Q: What does PBE give for rutile SnO2 (space group P42/mnm)?
A: The length of lattice vector a is 4.816 Å and the unit cell dimension c is 3.230 Å.
When it is measured, a = 4.737, c = 3.186 Å (rutile, 298 K).

Q: What does PBEsol give for the point defect Al_Zn in ZnSr2N2 (space group I4/mmm, no. 139) (1 in 5)?
A: The length of lattice vector a is 3.820 Å, the unit cell dimension c is 12.73 Å, the average nearest-neighbor distance at the 2-coordinate dopant site is 1.772 Å and the relative change in volume per atom is 0.545 %.

Task: estimate the PBEsol result for the point defect Si_Al (site 4 of 6) in Al8As7Bi (space group Pmm2, no. 25) (1 in 16).
Answer: length of lattice vector a 4.067 Å, unit-cell edge length b 8.200 Å, unit cell dimension c 11.43 Å, average nearest-neighbor distance at the 4-coordinate dopant site 2.454 Å and relative change in volume per atom -0.352 %

Q: What does r2SCAN give for β-Ag2Te?
A: The length of lattice vector a is 7.988 Å, the unit-cell edge length b is 4.501 Å, the unit cell dimension c is 9.053 Å and the conventional unit-cell parameter β is 121.8 °.
In the lab, it shows a = 8.162, b = 4.467, c = 8.973 Å (monoclinic beta phase, P21/c setting, on the paper's own axes).

Task: estimate the PBE result for the point defect In_Ge (next to 1 Ge, 4 Mo, 1 Nb and 4 Si) in MoNbGe2Si2 (space group Pm, no. 6) (25% In).
Answer: length of lattice vector a 6.449 Å, unit-cell edge length b 3.447 Å, unit cell dimension c 8.842 Å, average nearest-neighbor distance at the 10-coordinate dopant site 2.909 Å and relative change in volume per atom 3.983 %

Task: estimate the PBEsol result for Pb substituting for Ga in In3GaAs2Sb2 (space group P3m1) (1 in 4).
Answer: length of lattice vector a 4.426 Å, unit cell dimension c 14.43 Å, average nearest-neighbor distance at the 4-coordinate dopant site 2.843 Å and relative change in volume per atom 2.017 %

Q: What does PBEsol give for NiPtSi (space group F-43m, no. 216)?
A: The length of lattice vector a is 5.479 Å.

Q: What does PBE give for Ba2TiSnO6 (space group Fm-3m)?
A: The length of lattice vector a is 8.197 Å.

Task: estimate the r2SCAN result for Zn replacing B (site 3 of 3) in orthorhombic As₆B₅Ga (space group Pmm2) (1/10 substitution).
Answer: length of lattice vector a 3.478 Å, unit-cell edge length b 10.65 Å, unit cell dimension c 5.055 Å, average nearest-neighbor distance at the 4-coordinate dopant site 2.347 Å and relative change in volume per atom 3.907 %

Q: What does PBEsol give for FeAsCl (space group Pmn2_1, no. 31)?
A: The length of lattice vector a is 3.401 Å, the unit-cell edge length b is 5.733 Å and the unit cell dimension c is 4.857 Å.

Q: What does r2SCAN give for Al2Ga2InN5 (space group Cm, no. 8)?
A: The length of lattice vector a is 5.559 Å, the unit-cell edge length b is 3.210 Å and the unit cell dimension c is 13.37 Å.

Task: estimate the PBEsol result for the point defect Fe_Cu in Al4Cu2CoIr (space group Cmm2, no. 35) (1 in 8).
Answer: length of lattice vector a 5.023 Å, unit-cell edge length b 7.974 Å, unit cell dimension c 5.082 Å, average nearest-neighbor distance at the 12-coordinate dopant site 2.629 Å and relative change in volume per atom -0.005 %

Task: estimate the r2SCAN+D3(BJ) result for the point defect Se_Cl (site 2 of 4) in SbI3Cl8 (space group P-1, no. 2) (1 in 24).
Answer: length of lattice vector a 7.042 Å, unit-cell edge length b 7.120 Å, unit cell dimension c 7.791 Å, mean distance between the dopant and the closest atom 2.445 Å and relative change in volume per atom 0.921 %

Task: estimate the PBEsol result for ordered Hf0.75Zr0.25O2 (space group P-4m2, no. 115).
Answer: length of lattice vector a 3.561 Å and unit cell dimension c 10.29 Å

Task: estimate the PBE result for InGaAlAs3 (space group P1).
Answer: length of lattice vector a 4.165 Å, unit-cell edge length b 7.220 Å and unit cell dimension c 11.01 Å

Task: estimate the PBEsol result for γ-Ni3Mo.
Answer: length of lattice vector a 4.179 Å, unit-cell edge length b 4.964 Å, unit cell dimension c 4.405 Å, theoretical density 9.886 g/cm^3, average distance from each atom to its closest neighbor 2.475 Å and shortest interatomic distance 2.468 Å
Experiment gives Ni3Mo (Pmmn) a = 5.06 Å (oP8, on the paper's own axes).

Task: estimate the PBE result for the point defect B_C in AlNb2C MAX phase (25% B).
Answer: length of lattice vector a 3.134 Å, unit cell dimension c 13.96 Å, average nearest-neighbor distance at the 6-coordinate dopant site 2.224 Å and relative change in volume per atom 1.250 %

Task: estimate the r2SCAN result for GeSi5 (space group Cmc2_1, no. 36).
Answer: length of lattice vector a 3.853 Å, unit-cell edge length b 10.78 Å and unit cell dimension c 12.73 Å

Task: estimate the PBE result for InGaAsSb (space group Pmm2).
Answer: length of lattice vector a 4.368 Å, unit-cell edge length b 4.386 Å, unit cell dimension c 12.41 Å, theoretical density 5.326 g/cm^3, average distance from each atom to its closest neighbor 2.654 Å and shortest interatomic distance 2.564 Å

Q: What does PBEsol give for the point defect Hf_Mo in CrMoC2 (space group P6_3/mmc, no. 194) (1 in 8)?
A: The length of lattice vector a is 2.813 Å, the unit cell dimension c is 10.90 Å, the average nearest-neighbor distance at the 6-coordinate dopant site is 2.257 Å and the relative change in volume per atom is 1.499 %.

Q: What does PBEsol give for AgYSb2 (space group P4/nmm, no. 129)?
A: The length of lattice vector a is 4.292 Å, the unit cell dimension c is 10.19 Å, the theoretical density is 7.794 g/cm^3, the average distance from each atom to its closest neighbor is 2.968 Å and the shortest interatomic distance is 2.850 Å.
In the lab, it shows a = 4.276, c = 10.48 Å (polycrystal, quoted from Sologub et al.).

Q: What does PBE give for AlInPAs (space group Pm, no. 6)?
A: The length of lattice vector a is 5.836 Å, the unit-cell edge length b is 4.124 Å and the unit cell dimension c is 12.38 Å.

Task: estimate the PBE+D3(BJ) result for SnTiTe4 (space group P3m1, no. 156).
Answer: length of lattice vector a 3.927 Å and unit cell dimension c 12.79 Å

Q: What does r2SCAN+D3(BJ) give for the point defect Al_Hf (site 1 of 2) in HfSeS (space group P3m1, no. 156) (1 in 8)?
A: The length of lattice vector a is 3.666 Å, the unit cell dimension c is 12.01 Å, the average nearest-neighbor distance at the 6-coordinate dopant site is 2.512 Å and the relative change in volume per atom is -2.588 %.